| Crystal | Space group | Case | Functional | Remark | Result | experimental value |
|---|---|---|---|---|---|---|
| Pt5Ga3 | Cmmm | at 15 GPa | PET-MAD-S 1.6 (machine-learned potential) | - | average volume per atom 13.9 A^3/atom | Pt5Ga3 (Cmmm) at ambient pressure: volume 14.74 Å³/atom (diffraction) |
| TaNb3S4Se4 | P3m1 | +2.4% biaxial strain in the (0001) plane | PBE+D3(BJ) | - | calculated band gap 0.00 eV | - |
| FeNbSe4 | - | two-dimensional (2D) nanosheet | SevenNet-0 (machine-learned potential) | - | formation energy from the elements -0.55 eV/atom | - |
| Cs2HgF4 | I4/mmm | -1.5% biaxial strain in the (001) plane | WC | - | average volume per atom 21.8 A^3/atom | - |
| WMo3Te8 | Pmm2 | +1.6% biaxial strain in the (010) plane | r2SCAN+rVV10 | - | calculated minimum direct band gap 0.942 eV | - |
| Cd2Pb | P63/mmc | at 6 GPa | DFT (PBE) | - | cell length a 5.227 Å; c-axis length 6.027 Å; crystallographic density Dx 10.06 g/cm³; nearest-neighbor distance averaged over all atoms 3.014 Å; average Pb-site bond length (11 nearest neighbors) 3.211 Å | - |
| Na2NiO2 | Immm | +1% uniaxial strain along [100] | B3LYP | - | calculated minimum direct band gap 3.893 eV | - |
| ordered Mg0.5Zn0.5TiO3 | C2/c | - | r2SCAN meta-GGA | - | average volume per atom 12.3 A^3/atom | - |
| ordered Hf0.5Zr0.5N | P-3m1 | - | SevenNet-0 (machine-learned potential) | - | incompressibility 260 GPa | - |
| In2GaAlO6 | P-6m2 | - | PBEsol+D3(BJ) | doubtful: it includes the strain energy of another functional's geometry | formation energy from the elements -2.09 eV/atom | - |
| SnPbS4 | I-4 | - | PET-OMAD-S (machine-learned potential) | - | incompressibility 14 GPa | - |
| Mg2Cd3O5 | Imm2 | - | DFT-LDA | - | calculated band gap 0.40 eV | - |
| Cu2TaCo3 | Cm | - | WC | - | electronic density of states near the Fermi level (within about 0.4 eV) 0.972 states/eV per atom; spin polarization near the Fermi level -33.18 %; maximum local spin moment 1.159 Bohr magnetons | - |
| HfTaSe2Te2 | - | sheet, +4% uniaxial strain along a shortest lattice vector | DFT (PBEsol) | - | calculated band gap 0.00 eV | - |
| HfTi2NiSi4 | Pm | - | DFT (PBEsol) | - | average volume per atom 14.4 A^3/atom | - |
| LiGe3O4 | Cmmm | at 20 GPa | DFT (PBE) | - | average volume per atom 10.4 A^3/atom | - |
| GaAl | Pm-3m | - | LAK | - | electronic density of states near the Fermi level (within about 0.2 eV) 0.400 states/eV per atom | - |
| MgI2 | - | sheet, -0.8% uniaxial strain in its plane, at right angles to a shortest lattice vector | DFT (PBEsol) | - | calculated band gap 3.54 eV | - |
| ordered Ni2Ge0.75Si0.25 | Imm2 | at 12 GPa | RPBE | - | electronic density of states near the Fermi level (within about 0.4 eV) 0.505 states/eV per atom | - |
| Ge3C | P3m1 | - | DFT-LDA | - | lowest q = 0 optical phonon frequency ν_opt (minus sign if imaginary) 54.59 cm-1 | - |
| 4H-SiC | P63mc | +1.2% shear strain between [11-20] and [1-100] | GFN1-xTB (tight binding) | - | total energy per atom referenced to zero strain 0.694 meV per atom; shear stress τ 1.643 GPa | - |
| Sn5Ge7 | C2 | +3% biaxial strain in the (010) plane | MACE-MPA-0 (machine-learned potential) | - | average volume per atom 26.5 A^3/atom | - |
| ordered TiSi0.5Ge0.5O4 | Imm2 | - | SevenNet-0+D3(BJ) (machine-learned potential) | - | formation energy from the elements -2.62 eV/atom | - |
| AsSbSTe2 | - | two-dimensional (2D) nanosheet, +2% biaxial strain in its plane | MACE-MPA-0 (machine-learned potential) | - | total energy per atom referenced to zero strain 5.719 meV per atom; mean in-plane stress (σxx + σyy)/2 (negative in compression) 1.526 N/m | - |